Computed values

Crystal & Space group & Case & Method & Remark & Result & experiment \\
\hline
chromium aluminum sulfide (Cr4AlS8) & F-43m & same cell size and shape as Mo4AlS8 & GGA-PBEsol & - & average nearest-neighbour interatomic distance 2.273 Å; Cr-site bond length averaged over the 9 nearest neighbours 2.581 Å & - \\
In2PAs & P-4m2 & - & GGA-PBE & - & a 4.293 Å; unit-cell parameter c 6.078 Å; density 4.975 g/cm3; average nearest-neighbour interatomic distance 2.615 Å & - \\
intermetallic Fe2CoNi & P2/m & -2% strain applied along the [010] axis & LDA & - & net magnetic moment μ 1.92 μ_B/atom & - \\
hcp Ru & P63/mmc & at 2.5 GPa & GGA-PBEsol & - & volume change -0.701 % & - \\
GeSiO4 & Cmmm & -0.5% biaxial strain in the (100) plane & HSE06@PBE & - & theoretical minimum direct band gap 4.777 eV & - \\
lanthanum scandate (LaScO3) & P3m1 & - & GW (G0W0 from PBEsol) & - & theoretical E_gap 5.38 eV & LaScO3 (Pnma): band gap 6.0 eV (onset of optical conductivity) \\
monoclinic indium monoselenide & C2/m & - & r2SCAN+D3(BJ) & - & theoretical E_gap 0.92 eV & InSe (phase not stated): band gap 1.26 eV (direct) \\
Ge4Si4VW3 & Imm2 & - & GGA-PBE & - & density of states N(E) averaged over approximately EF ± 0.4 eV 0.289 states/eV per atom & - \\
intermetallic Mo3Ru6Co & P3m1 & -0.75% equibiaxial strain in (0001) & GGA-PBEsol & - & theoretical E_gap 0.00 eV & - \\
PbHfO2S & Pmm2 & at 16 GPa & MACE-MPA-0 (machine-learned potential) & - & atomic volume 15.8 Å^3/atom & - \\
InGaS2 & I222 & - & GGA-PBE & - & ΔHf -0.46 eV per atom & - \\
YScGaN3 & Imm2 & - & r²SCAN & - & atomic volume 12.0 Å^3/atom & - \\
ordered Sn0.5Ge0.5Sb2Te4 & - & 2D sheet & GGA-PBEsol & - & directional harmonic mean hole mass ⟨1/mh*⟩⁻¹ 0.350 m_e & - \\
Ge2ZrTiO6 & I4mm & - & PBEsol+U & - & directional harmonic mean hole mass ⟨1/mh*⟩⁻¹ 0.722 m_e & - \\
ordered RuCl0.5Br2.5 & Amm2 & - & GGA-PBE & doubtful: it includes the strain energy of another functional's geometry & ΔHf -0.42 eV per atom & - \\
Hf2SSe3 & P3m1 & - & PBE+D3(BJ) & - & theoretical E_gap 0.28 eV & Hf2SSe3 (alloy, P-3m1): band gap 1.35 eV (300 K, optical absorption edge) \\
tetragonal PTO & - & - & GGA-PBEsol & without LO-TO splitting & highest optical phonon frequency at Γ 653 1/cm & highest zone-centre phonon 794 cm⁻¹ (tetragonal, single crystal, A1(LO3) mode, Raman) \\
ruthenium palladium platinum silicide (RuPd2Pt3Si3) & Amm2 & - & PET-OMat-S (machine-learned potential) & - & bulk modulus 194 GPa & - \\
NaNbSe2 & P63/mmc & -1.2% biaxial strain in the (0001) plane & MACE-MPA-0 (machine-learned potential) & - & atomic volume 20.5 Å^3/atom & unstrained NaNbSe2 (P63/mmc): volume 20.10 Å³/atom (diffraction) \\
intermetallic Ta3Co8Al & R3m & at p = 15 GPa & TPSS & - & density of states N(E) averaged over approximately EF ± 0.4 eV 1.224 states/eV per atom; DOS spin polarization near EF -16.31 %; largest local magnetic moment (spin contribution) 0.380 μ_B & - \\
lanthanum yttrium gallium oxide (LaYGa2O6) & Fm-3m & - & GGA-PBEsol & - & ΔHf -2.66 eV per atom & - \\
NiAsSe & Immm & - & vdW-DF-C09 & - & density of states N(E) averaged over approximately EF ± 0.2 eV 0.438 states/eV per atom & - \\
HgPbO3 & R32 & +2% biaxial strain in the (0001) plane & PET-OMAD-S (machine-learned potential) & - & E(ε) − E(0) 7.832 meV/atom; mean in-plane stress (negative in compression) 4.316 GPa & - \\
wurtzite GaAs & P63mc & -0.75% biaxial strain in the (0001) plane & GGA-PBEsol & - & atomic volume 22.7 Å^3/atom & unstrained GaAs (F-43m): volume 22.59 Å³/atom (diffraction) \\